Within r²SCAN, intermetallic TaMoIr2Co4 [#65] is found to have a magnetic moment per atom of 0.29 Bohr magnetons per atom. Cs2K2Zn4Sb3P [#8] was studied in HSE06, where its minimum distance from Cs to its nearest neighbors equals 3.827 Å and its longest center-to-vertex distance in the Cs coordination polyhedron equals 4.533 Å. Within LDA, β-O [#166] is found to have a computed bandgap energy of 0.90 eV. Within rev-vdW-DF2, In2Sb2S3Te3 [#10] (remark: doubtful) is found to have an electronic DOS in a window of about ±0.2 eV centered on the Fermi energy of 0.243 states/eV per atom. BaSrCuO2F2 [#63] was studied in LDA+U, where its electronic DOS in a window of about ±0.4 eV centered on the Fermi energy equals 0.154 states/eV per atom. barium gallium oxide (Ba2Ga2O5) [#74] was studied in mTASK (remark: doubtful), where its harmonic mean of the directional hole effective masses equals 1.571 m₀. Nb5CrMn4 [P4/mmm] (-4.5% biaxial strain in the (001) plane) was studied in PBEsol, where its mean atomic volume equals 13.2 A^3/atom. Zr2GeC MAX phase ((0001) in-plane biaxial strain of +1.5%) was studied in PBEsol, where its mean atomic volume equals 16.4 A^3/atom. Within GFN1-xTB (tight binding), intermetallic MgPt8 [#139] is found to have a Voigt–Reuss–Hill shear modulus of 32.31 GPa, an E_VRH of 90.89 GPa, an elastic tensor component C11 of 204.8 GPa, an elastic tensor component C12 of 154.3 GPa, an elastic tensor component C13 of 142.7 GPa and an elastic tensor component C33 of 179.6 GPa. tetragonal BaWO4 ((001) in-plane biaxial strain of -2.25%) was studied in PBEsol, where its computed bandgap energy equals 4.70 eV. CrCu2 [I4/mmm] was studied in r²SCAN (remark: not the ground state; doubtful), where its Debye temperature from elastic wave velocities equals 369.4 K. CSe2 [#136] was studied in MACE-MPA-0+D3(BJ) (machine-learned potential), where its mean atomic volume equals 29.3 A^3/atom. C7H10O5 [#4] (3 GPa) was studied in MS-PBEl (remark: doubtful), where its harmonic mean of the directional hole effective masses equals 6.797 m₀. CrHfCN [#119] was studied in r²SCAN, where its mean atomic volume equals 10.8 A^3/atom. RhNiSi3Ge [#10] was studied in PET-OMat-S (machine-learned potential), where its K0 equals 143 GPa. Within MACE-MPA-0 (machine-learned potential), Pb4Sn2S3Se3 [#8] is found to have a ΔHf of -0.51 eV atom⁻¹. HgCdSeTe [#160] was studied in LDA, where its ΔHf equals -0.29 eV atom⁻¹. Cu2ZnGeSe4 [#31] ((100) in-plane biaxial strain of +0.8%) was studied in r²SCAN, where its mean atomic volume equals 22.0 A^3/atom. When unstrained Cu2ZnGeSe4 (I-42m) is measured, the volume is 21.73 Å³/atom (diffraction). Within r²SCAN+D3(BJ)-ATM, Sc4SbTe3 [#25] is found to have a ΔHf of -1.35 eV atom⁻¹. intermetallic Ti3Rh5Al4 [#25] (lattice fixed to that of Ti3Co5Al4) was studied in PBEsol, where its average nearest-neighbor distance ⟨dNN⟩ equals 2.490 Å and its avg. 1NN shell distance (Rh site) equals 2.649 Å. Cs2NaCoC6N6 [Fm-3m] (+3.6% biaxial strain in the (001) plane) was studied in r²SCAN, where its strain energy equals 7.862 meV atom⁻¹ and its mean in-plane normal stress in the tension-positive convention equals 1.707 GPa. A15 V3Sn ((111) in-plane biaxial strain of -1%) was studied in PBEsol, where its strain energy equals 0.153 meV atom⁻¹ and its mean in-plane normal stress in the tension-positive convention equals -0.443 GPa. Within MACE-MPA-0 (machine-learned potential), SbGa2NAs2 [#44] is found to have a ΔHf of 0.04 eV atom⁻¹. Within r²SCAN, scandium hafnium niobium oxide (ScHf2NbO8) [#119] (lattice fixed to that of AlHf2NbO8) is found to have an average electron effective mass of 1.14 m₀.